PtIrTe₃ (space group R-3m, rhombohedral) was studied in r2SCAN+rVV10, where its net magnetic moment μ equals 0.0 μB per atom.

Within r2SCAN, of the electrons alone, at long wavelengths, LiMgN (space group F-43m) is found to have a refractive index of 2.133 and an optical anisotropy Δn of 0.000.

Within r2SCAN meta-GGA, Dy₃GaO₆ (space group Cmc2₁, orthorhombic) is found to have a heat of formation of -3.5 eV per atom.

ThNiSi₂ (space group Cmcm, orthorhombic) was studied in r2SCAN, for the best-conducting or the mean polarisation, where its energy of the first plasmon for the polarisation of highest conductivity or averaged over polarisations equals 16.55 eV.

Within r2SCAN meta-GGA, MgGa₂Ge₂O₈ (space group P-1, triclinic) is found to have a net magnetic moment μ of 0.0 μB per atom.

Within r2SCAN+rVV10, Na₂CuP (space group Cmcm, orthorhombic) is found to have a V/N of 19 Å3/atom. As measured, it has a volume of 20.05 Å³/atom (diffraction).

BiPtTe (space group P3m1) was studied in linear response in PBEsol, where its electron-phonon coupling parameter λel-ph equals 0.58.

SbCl₃ (space group P6₃/mmc, hexagonal) was studied in r2SCAN+D4, where its heat of formation equals -0.9 eV per atom. As measured, SbCl3 (Pnma) has a formation enthalpy of -91.39 kcal/mol.